DFT results

crystal  symmetry  case  method  average volume per atom [Å^3/atom]  experiment
cubic strontium titanate  No. 221  +1.5% uniaxial strain along [111]  rigid-ion Morse (force field)  12.2  unstrained SrTiO3 (Pm-3m): volume = 11.85 Å³/atom (diffraction)
ZrTa₆C₇  No. 166  at 16 GPa  PBEsol  10.7  -
Mo₂ZrN₃  No. 164  -2% biaxial strain in the (0001) plane  PET-MAD-S 1.6 (machine-learned potential)  10.3  -
Li₅Cr₄CoO₁₀  No. 166  -  PBE+U  9.0  -
MgNi2O3  P-3m1  -3% biaxial strain in the (0001) plane  PBEsol  8.8  -
HfWN₂  No. 187  -1% biaxial strain in the (10-10) plane  r²SCAN  10.8  -
zinc germanium nitride  No. 187  -  LDA  12.3  ZnGeN2 (Pna21): volume = 11.40 Å³/atom (diffraction)
A-lanthanum oxide  -  -  r²SCAN  16.4  La2O3 (Ia-3): volume = 18.62 Å³/atom (diffraction)
ordered In₀.₅Ga₀.₅N  No. 156  +1.5% biaxial strain in the (0001) plane  GFN1-xTB (tight binding)  15.3  -
BiPSTe₂  No. 160  -  LDA  26.0  -
ordered Si₀.₂₅Ge₀.₇₅  No. 115  -  SevenNet-l3i5 (machine-learned potential)  22.8  -
Ti7Cu3Al4  P4mm  -3% biaxial strain in the (001) plane  EAM (force field)  16.0  -